Calculated properties

We ran PET-OMAD-S (machine-learned potential) on Ta3Sn (Pm-3n) and found that its mean atomic volume is 18.1 Å3/atom. Measurements on it find a volume of 18.36 Å³/atom (diffraction).
When bcc Li (uniaxially strained by +2.4% along [001], zero transverse strain) is calculated with rev-vdW-DF2, the electronic density of states near the Fermi level (within about 0.2 eV) is 0.487 states/eV per atom, the mean Fermi speed is 8.311 10⁵ m/s, the strain energy is 0.020 meV per atom and the stress along the uniaxial loading direction (positive for tension) is 0.288 GPa.